DFT results

ReNiP [#189]
functional: r²SCAN
ΔH_f: -0.30 eV atom⁻¹

B2 YMg (210) surface [#221]
functional: r²SCAN
work function φ: 3.28 eV

Tl2Ba2S3 [#199]
functional: r²SCAN
ΔH_f: -1.52 eV atom⁻¹

PbHg2Zr4N3 [#164]
functional: r²SCAN
ΔH_f: -1.21 eV atom⁻¹

BaSnS3 (011) surface [#62]
functional: r2SCAN+rVV10
ionization energy: 5.63 eV

HfTiGe2S2 [#129]
functional: r²SCAN
ΔH_f: -1.07 eV atom⁻¹

HfO2: polar orthorhombic HfO2 with 2 H added, in charge state +2, structure a3070e
functional: our DFT code (PBEsol)
energy relative to the initial configuration: -0.34 eV

α-CsPbI3 (100) surface [#221]
functional: r2SCAN+rVV10
surface formation energy: 0.15 J/m2

HfGeS4 [P2/m]
functional: HSE
theoretical minimum direct band gap: 1.47 eV

NaCaP [F-43m]
functional: r2SCAN+rVV10
total magnetic moment per atom: 0.00 μ_B/atom

Tc2Al2GeSi [P4mm], interstitial H
functional: r²SCAN
binding energy of a single interstitial H atom: -1.13 eV
ΔV on adding one H atom: 3.0 Å^3
total magnetic moment of the cell with one extra H atom relative to the pristine cell: 0.00 μB

SrAl2 [#129]
functional: r²SCAN
ρ: 2.98 g/cm3
cohesive energy per atom: 3.28 eV atom⁻¹
density of states at the Fermi energy: 0.191 per eV per atom
measured: SrAl2 (orthorhombic, Imma): density = 3.12 g/cm³

La3Ni4I [P-6m2]
functional: r2SCAN+rVV10
remark: the magnetic order is undecided
total magnetic moment per atom: 0.00 μ_B/atom

Sc2Ni3 [#71]
functional: r²SCAN
ρ: 5.93 g/cm3
formation energy ΔE_cp relative to the most competing phases: 56 meV per atom
cohesive energy per atom: 4.83 eV atom⁻¹
density of states at the Fermi energy: 1.08 per eV per atom

B2 TiRu (100) surface [#221]
functional: r2SCAN+rVV10
surface formation energy: 3.34 J/m2

AcTiRh [P4/nmm]
functional: r²SCAN
total magnetic moment per atom: 0.00 μ_B/atom

LaThB2C2 (11-2) surface [#12]
functional: r²SCAN
surface formation energy: 0.91 J/m2

SrIr2Si2 [#139]
functional: r²SCAN
total magnetic moment per atom: 0.00 μ_B/atom

CsAcTe2 [R-3m]
functional: r2SCAN+rVV10
ρ: 5.60 g/cm3
formation energy ΔE_cp relative to the most competing phases: -108 meV per atom
cohesive energy per atom: 4.19 eV atom⁻¹

ZnTe grown at 1000 °C (anion share 1) with Ag at a doping level of 10^20.7 cm⁻³
functional: VASP (PBEsol with hybrid band edges)
base-10 logarithm of the hole concentration per cm³: 19.52
base-10 logarithm of the compensating charge per cubic centimeter: 19.75
common logarithm of the solubility per cubic centimeter: 20.29
μ − μ_sat: 0.0643 eV

Nd2Re3Si5 [#128]
functional: r²SCAN
ρ: 9.49 g/cm3
formation energy ΔE_cp relative to the most competing phases: -7 meV per atom
density of states at the Fermi energy: 0.36 per eV per atom

D022-TiGa3
functional: r2SCAN+rVV10
volume per atom: 15.3 Å³ per atom
measured: volume = 15.75 Å³/atom (diffraction)

LaCoSi [#129]
functional: r²SCAN
theoretical E_gap: 0.00 eV

CoTiS2 [#164]
functional: r²SCAN
remark: the magnetic order is undecided
highest magnetic moment on any atom: 0.87 μB
saturation magnetic polarisation J_s: 0.12 T
unsigned degree of spin polarisation at E_F: 17 %
E(lowest non-FM order) − E(FM): 0.0 meV per magnetic atom

Mg3PdPt4 [#55]
functional: r²SCAN
total magnetic moment per atom: 0.00 μ_B/atom

Ni2Th2CmN5 [#71]
functional: r²SCAN
formation energy ΔE_cp relative to the most competing phases: 20 meV per atom
density of states at the Fermi energy: 0.26 per eV per atom

BaHf(BO3)2 [#167]
functional: r²SCAN
total magnetic moment per atom: 0.00 μ_B/atom

Ca2Ga2Se2S3 [P-3m1]
functional: optB86b-vdW
ρ: 3.61 g/cm3
formation energy ΔE_cp relative to the most competing phases: 29 meV per atom

SrGaAsO [#186]
functional: r²SCAN
ρ: 4.97 g/cm3
formation energy ΔE_cp relative to the most competing phases: -87 meV per atom
cohesive energy per atom: 4.39 eV atom⁻¹

Si2O3Cl2 [#5]
functional: HSE
theoretical minimum direct band gap: 7.42 eV

TlLaO2 [#166]
functional: HSE
theoretical minimum direct band gap: 2.82 eV

Pa2NiIn4Te2 [#119]
functional: r²SCAN
total magnetic moment per atom: 0.00 μ_B/atom